First-principles data

CoNiSi4 in R-3m (-0.8% [0001] uniaxial strain) was studied in PET-MAD-S 1.6 (machine-learned potential), where its volume equals 13 Å³/atom.
BaI2 in Pnma was studied in r²SCAN (remark: without LO-TO splitting), where its highest zone-center phonon frequency equals 104 cm-1.
Ge2SiN4 in P2_1/m (+1% (001) biaxial strain) was studied in LDA, where its lattice constant a equals 7.912 Å, its lattice constant b equals 3.035 Å, its lattice constant c equals 7.838 Å, its density equals 4.673 g/cm³, its mean distance to the nearest neighbour equals 1.774 Å and its shortest distance from N to its first shell of neighbours equals 1.723 Å.
Within GGA-PBE, W2CrO9 in Cmmm is found to have a lowest optical phonon at the zone centre (negative if imaginary) of -656.0 cm⁻¹.
Within GGA-PBE, a 2D sheet of ordered Hf0.5Ti0.5SeTe (isotropic in-plane strain of +2%) is found to have a mean distance to the nearest neighbour of 2.685 Å, a height between the outermost atoms of 3.282 Å, a shortest distance from Se to its first shell of neighbours of 2.589 Å and a longest distance from Se to its first shell of neighbours of 2.660 Å.
orthorhombic dimolybdenum carbide was studied in CHGNet 0.3.0 (machine-learned potential), where its lowest optical phonon at the zone centre (negative if imaginary) equals 67.53 cm⁻¹.
Within PET-OMat-S (machine-learned potential), ZrTa2IrCo8 in Cm is found to have a formation energy of -0.3 eV/atom.
Mg2SnGeO6 in R3 (-1.6% uniaxial strain along [1-100]) was studied in GGA-PBEsol, where its lattice constant a equals 5.077 Å, its lattice constant c equals 13.90 Å, its density equals 5.335 g/cm³, its mean distance to the nearest neighbour equals 1.951 Å, its shortest distance from Ge to its first shell of neighbours equals 1.870 Å and its longest distance from Ge to its first shell of neighbours equals 1.986 Å.
MoOsSe2Te2 in P2/m was studied in GGA-PBE, where its mean distance from the Os site to its 6 nearest neighbours equals 2.594 Å.
cubic zinc sulfide (-2.4% (001) biaxial strain) was studied in PET-OMat-S (machine-learned potential), where its volume equals 20 Å³/atom. Experiment gives unstrained ZnS (F-43m) a volume of 19.84 Å³/atom (diffraction).
Within GGA-PBEsol, TaGeSi in Fdd2 is found to have a density of states within about 0.2 eV of the Fermi level of 0.356 states/eV per atom.
Within r²SCAN, 19H-silicon carbide is found to have a calculated band gap of 2.4 eV. In experiments on SiC (4H, P63mc), the band gap is 3.23 eV (indirect).
Within GGA-PBEsol, MgHf2O5 in Cmcm (remark: doubtful) is found to have a hole mass (harmonic mean over directions) of 1.003 m_e.
Within GGA-PBEsol, Ba3GeSe4 in Pm-3m is found to have a calculated smallest direct gap of 1.244 eV.
GdBi in Fm-3m (+1.6% biaxial strain in the (111) plane) was studied in GGA-PBEsol, where its volume equals 32 Å³/atom.
ordered Ba0.5Sr0.5RuO3 in Imm2 (-2% (001) biaxial strain) was studied in LDA (remark: doubtful), where its net magnetic moment equals 0.1 μB/atom.
Bi2RuAlO6 in Pmm2 (keeping the Bi2RuFeO6 lattice) was studied in GGA-PBE, where its density of states within about 0.2 eV of the Fermi level equals 0.396 states/eV per atom, its spin polarisation near the Fermi level equals -55.88 % and its largest spin moment on one atom equals 0.317 μB.
Within GGA-PBE, LiCa2GaO4 in P4/mmm is found to have a volume of 12 Å³/atom.
TaO2F (tantalum dioxyfluoride) in P4/mmm was studied in PBE0@PBE, where its calculated band gap equals 4.1 eV. In the lab, TaO2F (Pm-3m) shows an optical gap of 4.1 eV (powder, diffuse reflectance).
Within GGA-PBEsol, ordered Sn1.5Ge1.5N4 in Pm (+1% (001) biaxial strain) is found to have a volume of 14 Å³/atom.
Within MACE-MPA-0 (machine-learned potential), Zn2GaSc3O8 in R-3m is found to have a volume of 12 Å³/atom.
Within r²SCAN, Li6CuAl in P-6m2 (remark: doubtful) is found to have a lattice constant a of 5.656 Å and a mean distance to the nearest neighbour of 2.745 Å.
Ba3HfSn2O9 in P4/mmm was studied in GGA-PBEsol, where its mean electron effective mass equals 0.25 m_e.
ordered Mg0.75Zn0.25O in P3m1 was studied in PBE+D4, where its hole mass (harmonic mean over directions) equals 1.024 m_e.